Simulation summary

Calculations on Zr₄Fe₆CoAl [P3̄m1] with r2SCAN meta-GGA yield a volume per atom of 15.0 Å³ per atom.
With r2SCAN+U, we obtain for trizinc divanadate (Zn₃V₂O₈) [P2₁/c] a volume per atom of 13.3 Å³ per atom.
With r2SCAN meta-GGA, we obtain for magnesium metasilicate (MgSiO₃) [P1̄] a volume per atom of 10.4 Å³ per atom. Experimentally, MgSiO3 (Pbca) has a volume of 10.41 Å³/atom (diffraction).
Calculations on GdSnTaO₆ [Pna2₁] with r2SCAN meta-GGA yield a volume per atom of 12.6 Å³ per atom.